In experiments on K0.5Bi0.5TiO3 (alloy, tetragonal, P4mm), the density is 5.77 g/cm³ (ceramic, 298 K, X-ray density, powder XRD Rietveld). monoclinic KBiTi2O6 (C2/m, monoclinic) was studied in DFT-PBE, where its theoretical density equals 4.372 g cm⁻³, its mean nearest-neighbour distance equals 1.987 Å, its a equals 11.43 Å, its lattice parameter b equals 5.464 Å, its c-axis lattice parameter equals 5.783 Å and its conventional unit-cell parameter β equals 112.3 deg.

Within DFT-PBE, orthorhombic CrNbO4 (Cmmm, orthorhombic) (lattice fixed to that of VNbO4) is found to have a net spin moment of 0.50 μ_B/atom.

rhombohedral ordered AlP0.5As0.5 (R-3m, rhombohedral) was studied in SevenNet-l3i5 (machine-learned potential), where its heat of formation equals -0.28 eV/atom.

rhombohedral CdNiO2 (R-3m, rhombohedral) (biaxially strained by +2.4% in the (0001) plane) was studied in DFT-PBE, where its out-of-plane strain ε⊥ for the (0001) orientation equals -2.605 %.

A sheet of MgPbO2 was studied in DFT-PBEsol (remark: doubtful), where its electron affinity χ equals 2.13 eV.

monoclinic ordered Ge0.5Si4.5C (Cm, monoclinic) (biaxially strained by -3% in the (010) plane) was studied in DFT-PBEsol, where its mean atomic volume equals 15.8 Å³/atom.

Within DFT-r2SCAN, cubic ordered K1.5Li0.5O (Pn-3m, cubic) is found to have a mean atomic volume of 19.2 Å³/atom.

Within DFT-PBE, hexagonal WPb2 (P6222, hexagonal) (at p = 1.5 GPa) is found to have a mean atomic volume of 22.4 Å³/atom.

tetragonal LiNa2SbI6 (P4/m, tetragonal) was studied in DFT-PBE, where its heat of formation equals -0.88 eV/atom.

Hf2Ni3Si4 (Cmce) was studied in MACE-MPA-0 (machine-learned potential), where its mean atomic volume equals 13.5 Å³/atom.

hexagonal AgPtAu2 (P-6m2, hexagonal) was studied in DFT-PBE (remark: doubtful), where its average vF equals 8.866 10⁵ m/s.

In experiments on ZrO2 (P21/c), the volume is 11.72 Å³/atom (diffraction). monoclinic ZrO2 (P21/c) was studied in rigid-ion Morse (force field), where its mean atomic volume equals 11.8 Å³/atom.